Q: What does DFT (LDA) give for ordered Ge0.75Si0.25 (P-6m2)?
A: The calculated E_gap is 0.23 eV.

Task: estimate the DFT (LDA) result for Ni3Ag3Sn2 (Pmm2) (under uniaxial strain of +1.6% in the [001] direction).
Answer: calculated E_gap 0.00 eV

Task: estimate the HSE06@PBE result for Pb2ZrSnO6 (P4/mmm).
Answer: calculated E_gap 3.57 eV

Task: estimate the DFT-r2SCAN result for Zr2NTe (Pmm2) ((100)-plane biaxial strain: +3%).
Answer: calculated E_gap 0.00 eV

Task: estimate the RPBE result for ordered Hg0.5Cd0.5S0.5Te0.5 (R3m).
Answer: calculated E_gap 0.00 eV

Q: What does SCAN give for rhombohedral AgBiSe2 (under uniaxial strain of +1.5% in the [0001] direction)?
A: The calculated E_gap is 0.39 eV.
As measured, unstrained AgBiSe2 (P-3m1) has a band gap of 0.6 eV (at an unstated temperature).

Q: What does GW (G0W0 from PBE) give for ordered ZnS0.5Se0.5 (P-4m2)?
A: The calculated E_gap is 2.65 eV.

Q: What does r²SCAN+rVV10 give for Ge2Y2Te5 (P-3m1) ((0001)-plane biaxial strain: -0.75%)?
A: The calculated E_gap is 1.05 eV.

Q: What does DFT (LDA) give for SnPt2S3Se3 (P3m1)?
A: The calculated E_gap is 0.35 eV.

Task: estimate the SCAN result for CsRbTeI6 (F-43m) (uniaxial strain ∥ [001]: +4.5%, transverse dimensions constant).
Answer: calculated E_gap 1.35 eV

Q: What does GFN1-xTB (tight binding) give for ordered Ge0.3125Si0.6875 (Pm) ((010)-plane biaxial strain: +1%) (remark: doubtful: the gap is so narrow that the bands may be crossed or inverted)?
A: The calculated E_gap is 0.03 eV.

Task: estimate the LDA (VWN) result for Cd2PCl (P3m1).
Answer: calculated E_gap 0.00 eV

Q: What does DFT-PBE give for ordered Mg0.375Cd0.375Zn0.25O (Pmm2) ((001)-plane biaxial strain: -1.5%)?
A: The calculated E_gap is 0.86 eV.

Q: What does r²SCAN+rVV10 give for Fe3Co4 (R-3m) (under uniaxial strain of +2.4% in the [11-20] direction)?
A: The calculated E_gap is 0.00 eV.

Task: estimate the DFT (LDA) result for ordered WSe1.75Te0.25 (P3m1) ((0001)-plane biaxial strain: +2%).
Answer: calculated E_gap 0.53 eV

Task: estimate the GW (G0W0 from PBE) result for YGaAl2N4 (P3m1).
Answer: calculated E_gap 2.88 eV